First-principles data

formula, space group, system, theory, atomic volume [Å^3/atom], experiment
Al6Ga16In8PbSiO48, C2, spin-unpolarized, r2SCANh, 11.1, -
Ta16Al7AsO48, Fmmm, -, r²SCAN, 10.8, -
Zn2CaAs2, P-3m1, -, rev-vdW-DF2, 20.8, volume 21.03 Å³/atom (diffraction)
BST50, Fm-3m, -, r²SCAN, 12.4, -
Ta3GeN, Cmcm, -, r²SCAN, 14.3, -
Ag2LaRbSb2, P-3m1, -, r2SCAN+rVV10, 30.2, -
CaSc2S4, Pnma, -, r2SCAN+rVV10, 20.5, volume 20.63 Å³/atom (diffraction)
RbTaB2O6, Pmn21, -, HSE06+D3, 13.7, -